Calculated properties

1. Mg3ZnO4 (Pmmm), at 4 GPa: PBEsol (remark: without LO-TO splitting) highest zone-center phonon frequency 579 cm⁻¹
2. Tl2H2I3Br (Fmm2): r2SCAN (remark: without LO-TO splitting) highest zone-center phonon frequency 1256 cm⁻¹
3. POBr (P4/nmm): rev-vdW-DF2 (remark: without LO-TO splitting) highest zone-center phonon frequency 510 cm⁻¹
4. NaMgCuF6 (P312): SevenNet-l3i5 (machine-learned potential) (remark: without LO-TO splitting) highest zone-center phonon frequency 440 cm⁻¹
5. Rb2MgHgF6 (Fm-3m): r2SCAN (remark: without LO-TO splitting) highest zone-center phonon frequency 502 cm⁻¹
6. Rb2AuCl (R-3m): BLYP (remark: without LO-TO splitting) highest zone-center phonon frequency 101 cm⁻¹
7. NbNi5 (F-43m), at 2 GPa: PBEsol (remark: without LO-TO splitting) highest zone-center phonon frequency 468 cm⁻¹
8. LiCuGa2Se4 (I-4), uniaxial strain ε = -0.75% along [110]: r2SCAN (remark: without LO-TO splitting) highest zone-center phonon frequency 371 cm⁻¹
9. ScCo4Zn (F-43m), uniaxial strain ε = +3% along [111]: r2SCAN (remark: without LO-TO splitting) highest zone-center phonon frequency 352 cm⁻¹
10. Zn5S2Se3 (Imm2): r2SCAN (remark: without LO-TO splitting) highest zone-center phonon frequency 327 cm⁻¹
11. TiNbMoZn (P4mm): N12 (remark: without LO-TO splitting) highest zone-center phonon frequency 264 cm⁻¹
12. InCl2I (C2/m): MACE-MPA-0+D3(BJ) (machine-learned potential) (remark: without LO-TO splitting) highest zone-center phonon frequency 347 cm⁻¹
13. InAl2P3 (I-4m2): GFN1-xTB (tight binding) (remark: without LO-TO splitting) highest zone-center phonon frequency 377 cm⁻¹
14. Ag2La2ON3 (Pm): HSE06 (remark: without LO-TO splitting) highest zone-center phonon frequency 547 cm⁻¹
15. Pb2Sn2SeTe3 (R3m): PBEsol (remark: without LO-TO splitting) highest zone-center phonon frequency 138 cm⁻¹
16. BiHBr2 (P63/mmc), keeping the YHBr2 lattice: r2SCAN+D3(BJ) (remark: without LO-TO splitting) highest zone-center phonon frequency 783 cm⁻¹
17. La2BiSb (P4/mmm): LDA (remark: without LO-TO splitting) highest zone-center phonon frequency 135 cm⁻¹
18. Mg2CdBN3 (P63/mmc): PET-OMat-S (machine-learned potential) (remark: without LO-TO splitting) highest zone-center phonon frequency 1777 cm⁻¹
19. ZnO (P3m1), +1.2% biaxial strain parallel to (0001): r2SCAN (remark: without LO-TO splitting) highest zone-center phonon frequency 549 cm⁻¹ [measured: ZnO (P63mc): highest zone-centre phonon = 552 cm⁻¹ (the silent B1 mode, at 10 K, by inelastic neutron scattering, on a single crystal)]
20. Na2RuCl6 (R-3), keeping the Na2RuBr6 lattice: rVV10 (remark: without LO-TO splitting) highest zone-center phonon frequency 295 cm⁻¹
21. Ba3SrAg4Se6 (Cm), -0.5% biaxial strain parallel to (100): HSE06 (remark: without LO-TO splitting) highest zone-center phonon frequency 173 cm⁻¹
22. SnPtS2Se2 (C2/m), uniaxial strain ε = -1.6% along [001]: r2SCAN+D3(BJ) (remark: without LO-TO splitting) highest zone-center phonon frequency 334 cm⁻¹
23. MgCd2HgS4 (I-42m): PET-OMAD-S (machine-learned potential) (remark: without LO-TO splitting) highest zone-center phonon frequency 342 cm⁻¹
24. Al5P2AsN2 (I-4m2): HISS (remark: without LO-TO splitting) highest zone-center phonon frequency 620 cm⁻¹
25. Y2Cu3Al (Cm): PBEsol (remark: without LO-TO splitting) highest zone-center phonon frequency 305 cm⁻¹
26. PdNiGe (P4/nmm), uniaxial strain ε = +0.5% along [110]: HSE06 (remark: without LO-TO splitting) highest zone-center phonon frequency 298 cm⁻¹
27. Rh2PdAl (P4/mmm), keeping the Rh2CuAl lattice: r2SCAN (remark: without LO-TO splitting) highest zone-center phonon frequency 323 cm⁻¹
28. Sr2CdO3 (I4/mmm), at 4 GPa: r2SCAN (remark: without LO-TO splitting) highest zone-center phonon frequency 502 cm⁻¹
29. RaAu2F6 (Immm): PET-MAD-S 1.6 (machine-learned potential) (remark: without LO-TO splitting) highest zone-center phonon frequency 466 cm⁻¹
30. Ba3Ga4O9 (R-3m): MACE-MPA-0 (machine-learned potential) (remark: without LO-TO splitting) highest zone-center phonon frequency 638 cm⁻¹
31. ZnGa2SiP4 (I-42m): r2SCAN (remark: without LO-TO splitting) highest zone-center phonon frequency 473 cm⁻¹
32. Ba2NiSbO6 (Fm-3m): HSE06 (remark: without LO-TO splitting) highest zone-center phonon frequency 635 cm⁻¹